{"formula": "Au4Lu", "sg": "I4/mmm, tetragonal", "xc": "optB86b-vdW", "calculated band gap [eV]": 0.00}
{"formula": "Ca2Ba2SiGeSe8", "sg": "Pm, monoclinic", "xc": "evGW0@r²SCAN", "calculated band gap [eV]": 3.36}
{"formula": "CrCaOS", "sg": "Cmc21, orthorhombic", "xc": "hybrid DFT (HSE06)", "remark": "doubtful", "calculated band gap [eV]": 1.50}
{"formula": "BeK2GeTe4", "sg": "I-4, tetragonal", "case": "biaxially strained by +3% in the (001) plane, cell otherwise fixed", "xc": "rSCAN", "calculated band gap [eV]": 1.22}
{"formula": "NaAsF6", "sg": "R-3, rhombohedral", "xc": "HSE06@PBE", "calculated band gap [eV]": 7.58}
{"formula": "Pb3SnS4", "sg": "R-3m", "case": "+2.4% biaxial strain in the (0001) plane, other dimensions held", "xc": "HISS", "calculated band gap [eV]": 0.70}
{"formula": "Al5InPAs5", "sg": "Pmm2, orthorhombic", "case": "at 8 GPa", "xc": "DFT (LDA)", "calculated band gap [eV]": 1.05}
{"formula": "Pd2Au", "sg": "C2/c", "xc": "DFT (PBEsol)", "calculated band gap [eV]": 0.00}
{"formula": "In2CdSiO6", "sg": "R3, rhombohedral", "xc": "DD-r²SCANH", "calculated band gap [eV]": 4.05}
{"formula": "SiB", "sg": "R3m, rhombohedral", "case": "cell parameters taken from AlB", "xc": "DFT (PBEsol)", "calculated band gap [eV]": 0.00}
{"formula": "SnCdAu2S4", "sg": "I-42m, tetragonal", "xc": "hybrid DFT (HSE06)", "calculated band gap [eV]": 0.31}
{"formula": "Mg2Zn2STe3", "sg": "Pmm2", "xc": "DD-RSH-CAM", "calculated band gap [eV]": 2.51}
{"formula": "β-Sn", "sg": "I41/amd", "xc": "HISS", "calculated band gap [eV]": 0.00, "measured": "band gap = 0 eV (a metal, no gap)"}
{"formula": "CdAu3", "sg": "Pm-3m, cubic", "xc": "N12-SX", "calculated band gap [eV]": 0.00}
{"formula": "AuCsF6", "sg": "R-3m, rhombohedral", "case": "+1% (0001) biaxial strain", "xc": "hybrid DFT (HSE06)", "calculated band gap [eV]": 4.77}
{"formula": "Al2Y2Se", "sg": "R-3m, rhombohedral", "case": "cell parameters taken from Y2Ga2Se", "xc": "HSE12", "calculated band gap [eV]": 0.00}
{"formula": "Be2CdS3", "sg": "I-4m2, tetragonal", "xc": "HSE03", "calculated band gap [eV]": 3.60}
{"formula": "AlCdCuS3", "sg": "Cm, monoclinic", "xc": "DSH", "calculated band gap [eV]": 2.65}
{"formula": "Sn3In5Ni4", "sg": "P-43m, cubic", "xc": "hybrid DFT (HSE06)", "calculated band gap [eV]": 0.00}
{"formula": "TiNa2Tl2Te4", "sg": "C222, orthorhombic", "case": "cell parameters taken from Cs2Na2TiTe4", "xc": "AM05", "calculated band gap [eV]": 1.23}
{"formula": "HRhS2", "sg": "Pmn21, orthorhombic", "case": "-2% (010) biaxial strain", "xc": "HSE06+D3", "remark": "doubtful: the k-points may have missed a band edge, or a crossing of bands", "calculated band gap [eV]": 1.55}
{"formula": "WMo2Nb3B6", "sg": "C2, monoclinic", "xc": "DFT (PBEsol)", "calculated band gap [eV]": 0.00}
{"formula": "BiSO", "sg": "I4/mmm", "xc": "hybrid DFT (HSE06)", "calculated band gap [eV]": 1.12}
{"formula": "Ga7P4N3", "sg": "R3m, rhombohedral", "xc": "r²SCAN+SOC", "calculated band gap [eV]": 0.00}
{"formula": "TeO3", "sg": "R-3c", "case": "-1.6% uniaxial strain along [0001]", "xc": "DFT (r2SCAN)", "remark": "doubtful: two programs disagree under PBEsol", "calculated band gap [eV]": 2.03, "measured": "unstrained TeO3 (VF3-type rhombohedral (phase I, beta-TeO3), R-3c): band gap = 3.25 eV (powder)"}
{"formula": "Ta3W6NbNi2", "sg": "Immm", "xc": "hybrid DFT (HSE06)", "calculated band gap [eV]": 0.00}
{"formula": "AuGaS2", "sg": "P42/m", "xc": "DD-RSH-CAM", "calculated band gap [eV]": 4.91}
{"formula": "WCr2", "sg": "Fmmm", "xc": "HSEsol+SOC", "calculated band gap [eV]": 0.00}
{"formula": "Ta2ZrHfGe2", "sg": "I4mm, tetragonal", "case": "uniaxial strain ε = -1% along [110]", "xc": "hybrid DFT (HSE06)", "calculated band gap [eV]": 0.00}
{"formula": "Sn3Ge2S10", "sg": "P-3m1", "case": "-1.6% biaxial strain in the (0001) plane", "xc": "hybrid DFT (HSE06)", "calculated band gap [eV]": 1.44}
{"formula": "Rb2SeCl6", "sg": "Fm-3m, cubic", "case": "cell parameters taken from Rb2SnCl6", "xc": "WC", "calculated band gap [eV]": 2.54}
{"formula": "Ni9Mo2Ti", "sg": "Fmmm, orthorhombic", "xc": "HSEsol", "calculated band gap [eV]": 0.00}